When unstrained NaFeO2 (R-3m) is measured, the saturation moment per atom is 1.25 μB (in a saturating field, pulsed-field magnetization to 25 T). LDA gives monoclinic NaFeO2 (sodium ferrite) [C2/m] (uniaxial strain ε = +2% along [001]) a total magnetic moment per atom of 0.00 Bohr magnetons per atom.
PBE+U predicts that tetragonal Hf3BaO6 [P4/mmm] has a near-Fermi-level density of states (DOS, window half-width ≈ 0.2 eV) of 0.503 states/eV per atom.
GGA-PBE predicts that rhombohedral LuY3O6 [R3] (+3.6% isotropic strain within the (0001) plane) has an average in-plane normal stress (+ tensile, − compressive) of 10.17 GPa.
GGA-PBE predicts that a freestanding sheet of WS2 (tungsten disulphide) (εyy = +1.5%, other strain components zero, y in-plane and ⊥ shortest lattice vector) has an average nearest-neighbor distance ⟨dNN⟩ of 2.428 angstrom, a thickness excluding van der Waals radii of 3.479 angstrom, a shortest W–neighbor distance in the first coordination shell of 2.404 angstrom and a maximum first-shell bond length around tungsten of 2.796 angstrom.